{"compound": "Be3Al2Si6O18", "space_group": "P6/mcc", "method": "PET-OMat, Reuss's bound at 300 K, on a structure that the potential relaxed and DFT didn't", "compression modulus [GPa]": 166, "experiment": "bulk modulus = 170 GPa (beryl, single crystal, isothermal, single-crystal XRD compression)"}
{"compound": "α-MnS", "space_group": "Fm3̄m", "method": "vdW-DF2", "remark": "in its own antiferromagnetic order", "net magnetic moment μ [μB per atom]": 0.00}
{"compound": "wurtzite BeO", "space_group": "P6₃mc", "system": "on the r2SCAN structure", "method": "G0W0@r2SCAN", "computed smallest direct gap [eV]": 11.18, "experiment": "band gap = 10.5 eV (wurtzite, approximate value)"}
{"compound": "MoCeO₄Cl", "space_group": "Pc", "method": "r2SCAN+D3", "remark": "D3 may have made this false", "enthalpy of formation [eV per atom]": -2.75}
{"compound": "In₃CuK₂Se₆", "space_group": "C2/c", "system": "on the r2SCAN+rVV10 structure", "method": "DFT-HSE06", "computed smallest direct gap [eV]": 1.84}
{"compound": "RbSn2Br5", "space_group": "I4/mcm", "method": "DFT-HSE06", "lattice constant a [angstrom]": 8.542, "cell parameter along the c axis [angstrom]": 15.319, "experiment": "a = 8.433, c = 14.735 Å (tetragonal, (NH4)Pb2Br5 type, 295 K, neutron powder diffraction)"}
{"compound": "Bi₂Mg₂Ca", "space_group": "P3̄m1", "system": "on the r2SCAN+rVV10 structure", "method": "PBEsol-1/2", "computed smallest direct gap [eV]": 1.74}
{"compound": "Mn₂Nb Laves phase", "method": "DFT-PBE", "spin magnetic moment μ_S on the niobium atom [Bohr magnetons]": 0.02, "spin magnetic moment μ_S on the manganese atom [Bohr magnetons]": 0.96}
{"compound": "B1 ZrN", "method": "SCAN", "volume [Å^3/atom]": 12.0, "experiment": "volume = 11.99 Å³/atom (diffraction)"}
{"compound": "trippkeite CuAs₂O₄", "method": "r2SCAN0", "enthalpy of formation [eV per atom]": -1.21}
{"compound": "ZnAl2O4 spinel", "space_group": "Fd-3m", "method": "r2SCAN+rVV10", "enthalpy of formation [eV per atom]": -2.95, "experiment": "formation enthalpy = -2071 kJ/mol (298 K)"}
{"compound": "MAX-phase V₂GeC", "method": "DFT-PBEsol", "C33 [GPa]": 307, "C44 [GPa]": 160, "C66 [GPa]": 92.3}
{"compound": "CaCu5-type Ni₅La", "space_group": "P6/mmm", "method": "PET-OMat, Reuss's bound at 300 K, on a structure that the potential relaxed and DFT didn't", "compression modulus [GPa]": 128, "experiment": "bulk modulus = 126.8 GPa (single crystal)"}
{"compound": "Sn₃MgCs₂Se₈", "space_group": "P2₁2₁2₁", "method": "r2SCAN0", "enthalpy of formation [eV per atom]": -0.95}
{"compound": "double perovskite TaYBa₂O₆", "space_group": "Fm3̄m", "method": "HSE06, corrected for spin-orbit coupling", "computed energy band gap [eV]": 4.93, "experiment": "band gap = 4.6 eV (powder, diffuse reflectance)"}
{"compound": "HgTlCl₃", "space_group": "Pnma", "method": "vdW-DF2", "computed energy band gap [eV]": 2.28, "experiment": "band gap = 2.74 eV (single crystal, 292 K, optical absorption edge)"}
{"compound": "KV₂O₁₃I₃", "space_group": "Ima2", "method": "B3LYP", "computed energy band gap [eV]": 3.35}
{"compound": "α-Bi", "method": "r2SCAN+D3", "polycrystalline shear modulus G [GPa]": 16.8, "isotropic modulus of elasticity E [GPa]": 43.3, "effective isotropic Poisson ratio": 0.286, "C11 [GPa]": 79.6, "C12 [GPa]": 24.9, "C13 [GPa]": 23.0, "experiment": "shear modulus = 12 GPa (cast), Young's modulus = 31.7 GPa (in tension), Poisson's ratio = 0.33 (isotropic), C11 = 62.8 GPa (single crystal, 298 K), C12 = 24.7 GPa (single crystal, 301 K, adiabatic), C13 = 24.5 GPa (single crystal, 300 K)"}
{"compound": "RhSi", "space_group": "P2₁/c", "method": "HSE06+D3", "volume [Å^3/atom]": 12.4, "experiment": "volume = 13.04 Å³/atom (diffraction)"}
{"compound": "Ni2B", "space_group": "I4/mcm", "method": "LAK", "enthalpy of formation [eV per atom]": -0.18, "experiment": "formation enthalpy = -63.8 kJ/mol (tetragonal, 298 K)"}
{"compound": "ZrSiS", "space_group": "P4/nmm", "method": "revPBE", "lattice constant a [angstrom]": 3.568, "cell parameter along the c axis [angstrom]": 8.192, "experiment": "a = 3.546, c = 8.055 Å (tetragonal layered)"}
{"compound": "Cs2AgVS4", "space_group": "Fddd", "method": "r2SCAN+rVV10", "volume [Å^3/atom]": 30.3, "experiment": "volume = 30.87 Å³/atom (diffraction)"}
{"compound": "Cu₃SbSe₃", "space_group": "Pnma", "method": "r2SCAN+rVV10", "lattice constant a [angstrom]": 7.978, "cell parameter along the b axis [angstrom]": 10.572, "cell parameter along the c axis [angstrom]": 6.745, "experiment": "a = 7.981, b = 10.604, c = 6.834 Å (powder, X-ray diffraction, on the paper's own axes)"}
{"compound": "BiTeCl", "space_group": "P63mc", "method": "rev-vdW-DF2", "enthalpy of formation [eV per atom]": -0.65, "experiment": "formation enthalpy = -165.2 kJ/mol (298 K, from decomposition vapour pressure data)"}